{"formula": "AuInGeSe4", "sg": "I-4", "xc": "GAM", "calculated electronic band gap [eV]": 0.55}
{"formula": "Ag2ZnSiS4", "sg": "I-4", "case": "(001) plane strained biaxially by -4.5%", "xc": "HSE06 hybrid DFT", "calculated electronic band gap [eV]": 2.90, "experiment": "unstrained Ag2ZnSiS4 (monoclinic, Pc): band gap 3.28 eV (direct)"}
{"formula": "delafossite ScCuO2", "sg": "R-3m", "case": "(11-20) plane strained biaxially by +4.5%", "xc": "HSE06 hybrid DFT", "calculated electronic band gap [eV]": 3.49, "experiment": "unstrained ScCuO2 (3-layer polytype, R-3m): optical gap 3.88 eV (powder, UV-vis absorption spectra)"}
{"formula": "Pb5SSe2Te2", "sg": "R-3m", "case": "R-3m ordered phase, 14% dissimilar pairs", "xc": "r2SCAN meta-GGA", "calculated electronic band gap [eV]": 0.61}
{"formula": "Ni5PdIn2", "sg": "I4/mmm", "xc": "HSE06 hybrid DFT", "calculated electronic band gap [eV]": 0.00}
{"formula": "LaLuAl2O6", "sg": "P-3m1", "xc": "DD-r2SCANH", "calculated electronic band gap [eV]": 6.13}
{"formula": "Zr2CdC", "sg": "P6_3/mmc", "xc": "HSE06 hybrid DFT", "calculated electronic band gap [eV]": 0.00}
{"formula": "Mo3IrN", "sg": "Pm-3m", "case": "on the lattice of Cr3IrN", "xc": "GGA-PBEsol", "calculated electronic band gap [eV]": 0.00}
{"formula": "LiAlO2", "sg": "P63/mmc", "case": "at 8 GPa", "xc": "LDA (VWN)", "calculated electronic band gap [eV]": 4.21}
{"formula": "Mg4ZrAg5", "sg": "P4/mmm", "case": "+1% biaxial strain in the (110) plane", "xc": "r2SCAN+rVV10", "calculated electronic band gap [eV]": 0.00}
{"formula": "BaZrF6", "sg": "Fm-3m", "case": "(110) plane strained biaxially by -1.5%", "xc": "HSE06 hybrid DFT", "calculated electronic band gap [eV]": 9.17}
{"formula": "C8H6N2O2S4", "sg": "P-1", "xc": "HSE06+D3", "calculated electronic band gap [eV]": 1.99}